DFT results

According to r²SCAN, GeF3 in P21 has a clamped-ion permittivity ε∞ computed with the r2SCAN functional of 2.34.
At the r²SCAN level, MgSrSbAs in P4/nmm shows a spectral width of the hyperbolic region of 1.56 eV, a chroma of 16, a CIE 1976 lightness (L*) of 53, a CIE a* of 13, a colour coordinate b* of -8 and a lowest plasma energy Ep over electric-field directions of 0.18 eV.
At the HSE level, iridium diphosphide in P2₁/c shows a calculated minimum direct band gap of 2.12 eV.
At the r2SCAN+rVV10 level, Ga₅Rh₃ in P-1 shows a calculated density of 9.22 g/cm^3, a ΔE vs. competing phases of -13 meV/atom, a cohesive energy per atom of 4.72 eV atom⁻¹ and an electronic density of states at the Fermi level N(EF) of 0.24 per eV per atom.
According to r2SCAN with independent particles and HSE06's gap, at long wavelengths, Nb₂Ti₄O₁₃ in C2/c has a long-wavelength birefringence in the independent-particle approximation of 0.102 and a static refractive index in the independent-particle approximation of 2.38.
According to r²SCAN, ZrIrSb in F-43m has an optical permittivity ε_opt of 14.68, a frequency of the lowest Γ-point optical mode of 169 cm-1 and a phonon ω_max of 225 cm-1.
At the r²SCAN level, Ti₂MgB₂O₂ in R-3m shows a calculated density of 4.53 g/cm^3, a ΔE vs. competing phases of 46 meV/atom, a cohesive energy per atom of 6.25 eV atom⁻¹ and an electronic density of states at the Fermi level N(EF) of 0.23 per eV per atom.
At the HSE level, erniggliite (SnTl₂As₂S₆) shows a calculated band gap Eg of 1.65 eV. In experiments on SnTl2As2S6 (P-3), the band gap is 1.68 eV (powder, diffuse reflectance).
At the r²SCAN level, Al₂Ga₃Sc₃O₁₂ in Ia-3d shows a total magnetic moment per atom of 0.00 μ_B/atom.
According to r²SCAN, BiAl₃Zn₂Ba₄K in Amm2 has a ΔHf of -0.44 eV atom⁻¹.
According to r²SCAN, BiBF₆ in P1 has a static k value of 13.5.
At the r²SCAN level, TcPtB in R-3m shows an average volume per atom of 12.0 Å^3/atom.
At the r2SCAN+D4 level, Sb₂AsS₂ in C2/m shows a total magnetic moment per atom of 0.00 μ_B/atom.
According to GGA-PBEsol, LaRu2P2 in I4/mmm (compare: elements) has a volume calculated with the PBEsol functional of 17.06 Å^3/atom and a PBEsol formation enthalpy ΔHf at 0 K of -1.092 eV atom⁻¹.
According to r²SCAN, trinickel phosphide in I-4 has a calculated density of 8.08 g/cm^3, a ΔE vs. competing phases of -16 meV/atom, a cohesive energy per atom of 4.77 eV atom⁻¹ and an electronic density of states at the Fermi level N(EF) of 0.53 per eV per atom. Measurements on it find a density of 7.7 g/cm³ (Fe3P type, 298 K).
At the vdW-DF-cx level, thallium niobate in P4mm shows an average volume per atom of 13.8 Å^3/atom.